[DFT-r2SCAN] BaCdCu4O6 in Pmm2: crystal density = 6.184 g cm⁻³, average nearest-neighbor distance = 1.984 Å, cell parameter a = 3.983 Å, unit-cell edge length b = 10.68 Å, length of lattice vector c = 3.788 Å, average Ba-site bond length (6 nearest neighbors) = 2.750 Å
[DFT-r2SCAN] In4GaAsSb4 in Imm2, (001) in-plane biaxial strain of +0.8%: cell parameter a = 4.560 Å, unit-cell edge length b = 4.561 Å, length of lattice vector c = 31.56 Å, crystal density = 5.519 g cm⁻³, average nearest-neighbor distance = 2.749 Å, d_min(As–first shell) = 2.699 Å
[PBEsol+D3] C14H12Br4 in P-1: calculated smallest valence-to-conduction band gap at the same k-point = 2.752 eV
[mBEEF] Sr4Bi2O in I4/mmm: mean atomic volume = 32.1 Å³/atom
[PET-OMat-S (machine-learned potential)] RuNi7Si8 in Cm: mean atomic volume = 12.4 Å³/atom
[BLYP] Si2CGe in C2/m (remark: doubtful: a label or description may not fit the structure that was computed): mean atomic volume = 18.4 Å³/atom
[MACE-MPA-0+D3(BJ) (machine-learned potential)] PbBi2ZrO6 in R3: minimum optical phonon frequency ω_min at the Γ point (imaginary modes negative) = 70.75 1/cm
[DFT-PBEsol] LaNbVSi2C in P4/mmm: cell parameter a = 4.168 Å, length of lattice vector c = 22.43 Å, crystal density = 5.982 g cm⁻³, average nearest-neighbor distance = 2.309 Å, d_min(C–first shell) = 2.084 Å, longest C bond length in the first coordination shell = 2.091 Å
[PET-OMAD-S+D3(BJ) (machine-learned potential)] Ag2HgGeSSe3 in Cm: incompressibility = 46 GPa
[DFT-HSE06] C3H9Br2IS in C2/c, pressure: 4 GPa: cell parameter a = 14.03 Å, length of lattice vector c = 13.57 Å, crystal density = 3.050 g cm⁻³, average nearest-neighbor distance = 1.409 Å, d_min(H–first shell) = 1.081 Å, longest H bond length in the first coordination shell = 1.088 Å [observed: C3H9Br2IS (C2/c): a = 15.057, b = 9.757, c = 14.982 Å (single crystal, 293 K, single-crystal X-ray diffraction, on the paper's own axes)]
[r2SCAN+rVV10] Ni3P2 in P-4m2, +2% axial strain in the [100] direction: mean density of states in a window of roughly ±0.2 eV centred on E_F = 0.717 states/eV per atom, strain energy = 1.494 meV atom⁻¹, σ (uniaxial, tension positive) = 1.749 GPa
[rev-vdW-DF2] TaNbS4 in P2/m: mean density of states in a window of roughly ±0.2 eV centred on E_F = 0.528 states/eV per atom
[rev-vdW-DF2] Sb8S9 in R-3m, -2.4% axial strain in the [1-100] direction: mean atomic volume = 24.9 Å³/atom
[DFT-PBEsol] MnCoCdSi in P4mm, +2.4% biaxial strain in the (100) plane: magnetic moment per atom = 0.64 μB/atom
[DFT-HSE06] TaPt7 in C2/m: mean density of states in a window of roughly ±0.2 eV centred on E_F = 0.436 states/eV per atom
[DFT-HSE06] MgHgZn2Se2S2 in Cm: Debye temperature from elastic constants = 245.9 K
[mBJ] cubic CdS in F-43m: calculated smallest valence-to-conduction band gap at the same k-point = 2.596 eV [observed: band gap 2.42 eV (sphalerite, 298 K)]
[DFT-r2SCAN] Ba2CaNbS6 in C2/m, pressure: 2 GPa: mean atomic volume = 24.9 Å³/atom
[r2SCAN+rVV10] Ta2Sn3S10 in P-3m1: mean density of states in a window of roughly ±0.4 eV centred on E_F = 0.242 states/eV per atom
[DSH] BaSrNb4O12 in P2/m, (100) in-plane biaxial strain of +1.2%: calculated band gap E_g = 4.87 eV [observed: unstrained Sr0.5Ba0.5Nb2O6 (tetragonal tungsten bronze, P4bm): band gap 3.26 eV (ceramic, spectroscopic ellipsometry)]
[SevenNet-l3i5 (machine-learned potential)] CO2 in P42/mnm: formation enthalpy = -0.07 eV/atom
[r2SCAN+rVV10] ZnTe in P4/nmm: mean atomic volume = 27.6 Å³/atom [observed: ZnTe (F-43m): volume 28.08 Å³/atom (diffraction)]
[HSE06+D3(BJ)] C8H8N2O2 in C2/c (remark: without LO-TO splitting): highest Γ-point phonon frequency = 3329 1/cm
[DFT-r2SCAN] α-V2O5 in Pmmn: cell parameter a = 3.549 Å, unit-cell edge length b = 11.59 Å, length of lattice vector c = 4.273 Å, crystal density = 3.437 g cm⁻³, average nearest-neighbor distance = 1.697 Å, d_min(V–first shell) = 1.590 Å [observed: a = 3.545, b = 11.498, c = 4.345 Å (diffraction, on the paper's own axes), density 3367 kg/m³ (298 K)]
[DFT-HSE06] Sr2LiAl7 in P-4m2 (remark: doubtful): mean density of states in a window of roughly ±0.2 eV centred on E_F = 0.240 states/eV per atom
[rVV10] Mn3FePt4 in P4/mmm, on the lattice of Mn3FeCo4: calculated band gap E_g = 0.00 eV
[DFT-PBEsol] Sc4HfTaCo6 in I4/mmm: magnetic moment per atom = 0.20 μB/atom
[MACE-MPA-0+D3(BJ) (machine-learned potential)] HoSCl in Pmmn, at 2 GPa: mean atomic volume = 24.4 Å³/atom
[PET-MAD-S 1.6 (machine-learned potential)] Ag2ZnCl4 in Aem2: formation enthalpy = -0.91 eV/atom
[DFT-HSE06] Pd4CoNiIn6 in I4/mmm: calculated band gap E_g = 0.00 eV
[DFT-r2SCAN] KSbSeTe in R3m: average electron effective mass = 0.18 m₀
[HSEsol] CsRb2TcO4 in I-4 (remark: doubtful): directional harmonic mean hole mass ⟨1/m_h*⟩⁻¹ = 6.397 m₀